Calculations on the point defect In_Se^{0} in trigonal In4TeSeS2 in P3m1 (32-atom cell) with PBE+D3(BJ) yield an average outward displacement of the defect's nearest neighbors of -0.059 Å and a max. displacement of host atoms of 0.178 Å.
Calculations on the point defect H_i^{0} in rock-salt CsF in Fm-3m (32-atom cell, F-rich) with LDA (remark: doubtful: it includes the strain energy of another functional's geometry) yield a defect formation enthalpy ΔH_f of 2.5 eV.
With MACE-MPA-0 (machine-learned potential), we obtain for chalcopyrite CuAlS2 in I-42d a volume of 19 Å^3/atom. When CuAlS2 (I-42d) is measured, the volume is 18.38 Å³/atom (diffraction).
Calculations on the (001) surface of Ni3Ga2Sn2 in C2/m (4.9 Å film) with LDA (remark: doubtful: it includes the strain energy of another functional's geometry) yield a surface energy σ of 1.0 J m-2.
With PBEsol, we obtain for the point defect V_Sc^{0} (site 1 of 2) in tetragonal Sc3InN4 in I4/mmm (32-atom cell, from the pure elements) a defect formation enthalpy ΔH_f of 9.3 eV.
Calculations on tetragonal HfZrO4 in P-4m2 with PBE yield a calculated max. energy gap near E_F of 4.253 eV and a calculated energy gap between occupied and unoccupied states of 4.253 eV.
With PBE, we obtain for the (100) surface of monoclinic AlNbO4 in C2/m (5.8 Å film) (remark: doubtful: it includes the strain energy of another functional's geometry) a surface energy σ of 0.6 J m-2.
With PBEsol, we obtain for orthorhombic W2Mo(0 1 0) in Cmmm (9.5 Å film) (remark: doubtful) an electronic DOS in a window of about ±0.2 eV centered on the Fermi energy of 1.009 states/eV per atom.
With PBEsol, we obtain for TiVO4 in Pmc21 an electronic DOS in a window of about ±0.4 eV centered on the Fermi energy of 0.252 states/eV per atom, a spin polarization near the Fermi level of 64.91 % and a highest spin moment of any atom of 0.965 Bohr magnetons.
Calculations on a neutral Mo vacancy in TaWMoN3 in Pmn21 (24-atom cell) with PBEsol yield an average outward displacement of the defect's nearest neighbors of 0.033 Å and a max. displacement of host atoms of 0.084 Å.
With rSCAN, we obtain for Pb substituting for In in InGa2PAs2 in P3m1 (1 in 4) (remark: doubtful: it includes the strain energy of another functional's geometry) a substitution energy E_sub of 1.7 eV.
With WC, we obtain for the (010) surface of SnGe4STe4 in Cm (4.2 Å film) an ionization potential of 4.8 eV.
Calculations on a thin (110)-oriented layer of MoNi (about 11 Å thick ({100} on the underlying cubic axes)) with revPBE yield a WF of 4.1 eV.
With LDA, we obtain for a two-dimensional crystal of 4H-NbSe2 (3 layers) a calculated band gap of 0.0 eV. In the lab, bulk NbSe2 (P-6m2) shows a band gap of 0 eV (a metal, no gap).
Calculations on orthorhombic Al3P2As(0 1 0) in Imm2 (11.8 Å film) with PBE+D3 yield an electron affinity of 4.5 eV.
With PET-OMat-S (machine-learned potential), we obtain for the point defect H_i^{0} in monoclinic W4MoS10 in Cm (30-atom cell, from the pure elements) (remark: doubtful: it includes the strain energy of another functional's geometry) a defect formation enthalpy ΔH_f of 0.9 eV.
With PBE, we obtain for orthorhombic Ta2NbGe6(0 0 1) in C222 (13.6 Å film) a WF of 4.4 eV.
Calculations on a sheet of GeSb2Se4 in R3m (1 layer) with PBE (remark: doubtful: it includes the strain energy of another functional's geometry) yield a formation energy of -0.2 eV/atom.
With PBE, we obtain for a thin (001)-oriented layer of VO2 (about 7 Å thick) a magnetic moment of 0.2 μB/atom.
With LDA, we obtain for the (10-10) surface of hexagonal NiSe in P63/mmc (6.3 Å film) a WF of 5.2 eV.
With PET-OMat-S (machine-learned potential), we obtain for CsCl-type LuAu(1 1 0) (9.8 Å film) a surface energy σ of 0.9 J m-2.
With HSE06@PBE, we obtain for the (11-20) surface of wurtzite GaP in P63mc (9.6 Å film) an electron affinity of 3.6 eV. In experiments on GaP (cubic, F-43m), the electron affinity is 4 eV.
With PBE, we obtain for a neutral O vacancy (site 2 of 6) in Cd2SeSO8 in Pm (24-atom cell) an average outward displacement of the defect's nearest neighbors of -0.237 Å and a max. displacement of host atoms of 0.445 Å.
With PBE, we obtain for the (010) surface of Ta3CN2 in Ama2 (9.1 Å film) an average distance from each atom to its closest neighbor of 2.048 Å, a height difference between the highest and lowest nuclei in the film of 8.108 Å and a smallest interatomic separation of 1.960 Å.
With RPBE, we obtain for cubic Ni in Fm-3m a magnetic moment of 0.7 μB/atom. When Ni (Fm-3m) is measured, the saturation moment per atom is 0.61 μB (fcc).
Calculations on tetragonal RhTaO4(1 1 0) in I4_1md (9.5 Å film) with BLYP yield an ionization potential of 6.3 eV.
Calculations on trigonal MgZnSe2 in P3m1 with PBEsol yield a volume of 24 Å^3/atom.
With PBEsol, we obtain for orthorhombic WSnO4(1 0 0) in Cmmm (13.6 Å film) (remark: doubtful) a surface energy σ of 0.4 J m-2.
Calculations on cubic SrBi3(1 1 1) in Pm-3m (14.4 Å film) with r2SCAN yield a WF of 3.6 eV.
Calculations on a sheet of monoclinic InSe in C2/m (1 layer) with PBE0@PBE yield a calculated minimum direct band gap of 3.346 eV. As measured, bulk InSe (rhombohedral, R3m) has a smallest direct gap of 1.35 eV.
With PBEsol, we obtain for the point defect Cr_Mo in tetragonal W3Mo2 in I4/mmm (1 in 10) a substitution energy E_sub of 0.4 eV.
Calculations on cubic HgTe(1 1 0) in F-43m (11.5 Å film) with PBEsol yield a calculated band gap of 0.4 eV. Experimentally, bulk HgTe (zincblende, F-43m) has a band gap of 0.0 eV (298 K, zero-gap, direct).